First-principles data

Crystal	Space group	Case	Theory	Result	experiment
Ti3Ni2	P-3m1, no. 164	-	SevenNet-l3i5 (machine-learned potential)	G_VRH 23.95 GPa; Hill Young's modulus E_H 66.78 GPa; C11 155.7 GPa; C12 108.9 GPa; C13 80.87 GPa; C33 118.7 GPa	-
SrRu2P2	I4/mmm, no. 139	-	PET-OMAD-S (machine-learned potential)	G_VRH 56.59 GPa; Hill Young's modulus E_H 139.7 GPa; C11 239.1 GPa; C12 89.20 GPa; C13 48.55 GPa; C33 78.16 GPa	-
Ru3Cu	P-6m2, no. 187	-	PET-OMAD-S (machine-learned potential)	G_VRH 128.1 GPa; Hill Young's modulus E_H 329.6 GPa; C11 466.1 GPa; C12 168.8 GPa; C13 154.1 GPa; C33 431.2 GPa	-
Cs2SnI6	Fm-3m, no. 225	-	GGA-PBEsol	G_VRH 5.36 GPa; Hill Young's modulus E_H 13.90 GPa; C11 15.49 GPa; C12 9.31 GPa; C44 7.75 GPa; ν_VRH 0.296	-
CsCl-type CaTl	Pm-3m	-	PET-OMAD-S (machine-learned potential)	G_VRH 15.76 GPa; Hill Young's modulus E_H 41.04 GPa; C11 42.74 GPa; C12 30.58 GPa; C44 29.17 GPa; ν_VRH 0.302	-
antifluorite Mg2Ge	Fm-3m	-	GGA-PBEsol	G_VRH 43.36 GPa; Hill Young's modulus E_H 102.2 GPa; C11 112.3 GPa; C12 23.24 GPa; C44 42.58 GPa; ν_VRH 0.178	shear modulus = 46.9 GPa (single crystal, isotropic average of measured single-crystal elastic constants), C11 = 118 GPa (single crystal, 298 K, adiabatic), C12 = 23 GPa (sound velocities), C44 = 47 GPa (single crystal, 298 K, adiabatic)
Heusler TiNi2Ga	Fm-3m	-	PET-OMAD-S (machine-learned potential)	G_VRH 50.27 GPa; Hill Young's modulus E_H 137.2 GPa; C11 194.4 GPa; C12 156.9 GPa; C44 94.89 GPa; ν_VRH 0.365	-
LiH	Fm-3m	-	LDA	G_VRH 49.06 GPa; Hill Young's modulus E_H 104.9 GPa; C11 101.4 GPa; C12 10.23 GPa; C44 51.50 GPa	shear modulus = 35 GPa (polycrystal, 298 K, 7Li isotope, ultrasound), Young's modulus = 77.6 GPa (polycrystal, 298 K, 7Li isotope, ultrasound), C11 = 65.31 GPa (single crystal, 298 K, natural Li isotopes, adiabatic), C12 = 14.93 GPa (B1, single crystal, 298 K), C44 = 46.2 GPa (NaCl type, single crystal, 298 K, 7Li isotope, ultrasonic)
Ir3Pd	Pm-3m, no. 221	-	PET-OMAD-S (machine-learned potential)	G_VRH 164.4 GPa; Hill Young's modulus E_H 422.7 GPa; highest Γ-point phonon frequency of the simulation cell 216.8 cm^-1; enthalpy of mixing ΔH_mix with respect to pure Fm-3m palladium and Fm-3m iridium 164.1 meV atom⁻¹; ν_VRH 0.286; aggregate compressional wave velocity V_P 5.224 km s⁻¹	-
wurtzite CdO	-	-	GGA-PBEsol	G_VRH 16.27 GPa; Hill Young's modulus E_H 46.35 GPa; C11 137.1 GPa; C12 105.1 GPa; C13 90.71 GPa; C33 103.7 GPa	-
LiLa3	Pm-3m	-	PET-OMAD-S (machine-learned potential)	G_VRH 9.48 GPa; Hill Young's modulus E_H 25.00 GPa; ν_VRH 0.319; aggregate compressional wave velocity V_P 2.501 km s⁻¹; isotropic aggregate V_S 1.288 km s⁻¹; Debye characteristic temperature from elastic data 137.0 K	-
chalcopyrite AgGaSe2	-	-	PET-OMAD-S (machine-learned potential)	G_VRH 15.43 GPa; Hill Young's modulus E_H 42.44 GPa; C11 73.38 GPa; C12 52.82 GPa; C13 48.86 GPa; C33 65.52 GPa	C11 = 80.1 GPa (inelastic neutron scattering), C12 = 51.6 GPa (inelastic neutron scattering), C13 = 52.6 GPa (inelastic neutron scattering), C33 = 70.7 GPa (inelastic neutron scattering)
Si2GeSn	Fmm2	-1% uniaxial strain along [010]	GGA-PBEsol	G_VRH 31.97 GPa; Hill Young's modulus E_H 82.48 GPa; energy relative to the unstrained structure 0.520 meV atom⁻¹; uniaxial stress σ (positive in tension) -0.647 GPa; ν_VRH 0.290; aggregate compressional wave velocity V_P 5.139 km s⁻¹	-
CsRb3Pd2C4	Cm, no. 8	-	GGA-PBEsol	G_VRH 14.12 GPa; Hill Young's modulus E_H 37.24 GPa; highest Γ-point phonon frequency of the simulation cell 1827 cm^-1; ΔE_mix vs. P-3m1 Rb2PdC2 and P-3m1 Cs2PdC2 2.804 meV atom⁻¹; ν_VRH 0.319; aggregate compressional wave velocity V_P 3.608 km s⁻¹	-
Ba2Si	Pnma, no. 62	-	GGA-PBEsol	G_VRH 13.25 GPa; Hill Young's modulus E_H 33.92 GPa; ν_VRH 0.280; aggregate compressional wave velocity V_P 3.067 km s⁻¹; isotropic aggregate V_S 1.696 km s⁻¹; Debye characteristic temperature from elastic data 169.8 K	-
B3 MgTe	-	-	PET-OMAD-S (machine-learned potential)	G_VRH 9.01 GPa; Hill Young's modulus E_H 25.16 GPa; C11 46.60 GPa; C12 37.23 GPa; C44 13.94 GPa; highest Γ-point phonon frequency of the simulation cell 273.2 cm^-1	-